Cs<sub>2</sub>F<sub>12</sub>Ra<sub>2</sub>V<sub>3</sub> (R-3, rhombohedral); r2SCAN+rVV10 (remark: the magnetic order is undecided); maximum local magnetic moment: 2.10 Bohr magnetons; magnetisation μ<sub>0M</sub>: 0.11 T; energy of the lowest non-ferromagnetic order relative to the ferromagnetic state: -272.3 meV per magnetic atom
F<sub>6</sub>KNiRh (F-43m, cubic); r2SCAN+U; maximum local magnetic moment: 1.75 Bohr magnetons; magnetisation μ<sub>0M</sub>: 0.00 T; energy of the lowest non-ferromagnetic order relative to the ferromagnetic state: -7 meV per magnetic atom
MnP (P6<sub>3</sub>/mmc, hexagonal); r²SCAN; maximum local magnetic moment: 3.02 Bohr magnetons; magnetisation μ<sub>0M</sub>: 0.00 T; absolute DOS spin polarization at E<sub>F</sub>: 0.0 %; energy of the lowest non-ferromagnetic order relative to the ferromagnetic state: -37 meV per magnetic atom; vs observed: MnP (Pnma): ordered moment = 1.3 μB (for Mn), saturation moment per atom = 0.65 μB (saturation moment per Mn atom)
FeSn<sub>2</sub>Zr<sub>5</sub> (I4/mcm, tetragonal); r²SCAN; maximum local magnetic moment: 2.60 Bohr magnetons; magnetisation μ<sub>0M</sub>: 0.08 T; absolute DOS spin polarization at E<sub>F</sub>: 29 %; energy of the lowest non-ferromagnetic order relative to the ferromagnetic state: 17 meV per magnetic atom
Mn<sub>2</sub>O<sub>6</sub>Te (P-31c, trigonal); GGA-PBE; maximum local magnetic moment: 3.13 Bohr magnetons; magnetisation μ<sub>0M</sub>: 0.72 T
Co<sub>4</sub>MnPr (F-43m, cubic); r²SCAN (remark: 4f moments left out); maximum local magnetic moment: 4.03 Bohr magnetons; magnetisation μ<sub>0M</sub>: 1.34 T; absolute DOS spin polarization at E<sub>F</sub>: 76 %; energy of the lowest non-ferromagnetic order relative to the ferromagnetic state: 78 meV per magnetic atom
Gd2AlGe2 (P4/mbm); r²SCAN; maximum local magnetic moment: 7.13 Bohr magnetons; magnetisation μ<sub>0M</sub>: 0.00 T; absolute DOS spin polarization at E<sub>F</sub>: 0.0 %; energy of the lowest non-ferromagnetic order relative to the ferromagnetic state: -36.4 meV per magnetic atom
NaNb<sub>3</sub>Se<sub>6</sub> (P-62m, hexagonal); r²SCAN (remark: the magnetic order is undecided); maximum local magnetic moment: 0.40 Bohr magnetons; magnetisation μ<sub>0M</sub>: 0.00 T; absolute DOS spin polarization at E<sub>F</sub>: 0.0 %; energy of the lowest non-ferromagnetic order relative to the ferromagnetic state: -1 meV per magnetic atom
Ce<sub>2</sub>Cu<sub>6</sub>Mn<sub>2</sub>Zn<sub>9</sub> (R-3m, rhombohedral); r²SCAN; maximum local magnetic moment: 3.72 Bohr magnetons; magnetisation μ<sub>0M</sub>: 0.00 T; absolute DOS spin polarization at E<sub>F</sub>: 0.0 %
Cu<sub>3</sub>GaMg<sub>2</sub>O<sub>8</sub> (R-3m, rhombohedral); r²SCAN; maximum local magnetic moment: 1.03 Bohr magnetons; magnetisation μ<sub>0M</sub>: 0.00 T; energy of the lowest non-ferromagnetic order relative to the ferromagnetic state: -20 meV per magnetic atom
O<sub>6</sub>Os<sub>2</sub>Sr (Pmma, orthorhombic); r²SCAN; maximum local magnetic moment: 0.87 Bohr magnetons; magnetisation μ<sub>0M</sub>: 0.00 T; energy of the lowest non-ferromagnetic order relative to the ferromagnetic state: -173 meV per magnetic atom
BrISc (P2<sub>1</sub>/m, monoclinic); r2SCAN+rVV10; maximum local magnetic moment: 0.57 Bohr magnetons; magnetisation μ<sub>0M</sub>: 0.00 T; energy of the lowest non-ferromagnetic order relative to the ferromagnetic state: -3 meV per magnetic atom
CuNi<sub>3</sub>O<sub>4</sub> (C2/m, monoclinic); r²SCAN; maximum local magnetic moment: 1.57 Bohr magnetons; magnetisation μ<sub>0M</sub>: 0.00 T; energy of the lowest non-ferromagnetic order relative to the ferromagnetic state: -77 meV per magnetic atom
ClMn<sub>2</sub>N (P-3m1, trigonal); r2SCAN+U+rVV10; maximum local magnetic moment: 3.82 Bohr magnetons; magnetisation μ<sub>0M</sub>: 0.00 T; absolute DOS spin polarization at E<sub>F</sub>: 0.0 %; energy of the lowest non-ferromagnetic order relative to the ferromagnetic state: -362.7 meV per magnetic atom
Y2NiPtO6 (P21/c); GGA-PBE; maximum local magnetic moment: 1.45 Bohr magnetons; magnetisation μ<sub>0M</sub>: 0.20 T; energy of the lowest non-ferromagnetic order relative to the ferromagnetic state: 5 meV per magnetic atom
CoLi<sub>2</sub>O<sub>3</sub> (Cmc2<sub>1</sub>, orthorhombic); r2SCAN+U; maximum local magnetic moment: 2.91 Bohr magnetons; magnetisation μ<sub>0M</sub>: 0.00 T; energy of the lowest non-ferromagnetic order relative to the ferromagnetic state: -195.7 meV per magnetic atom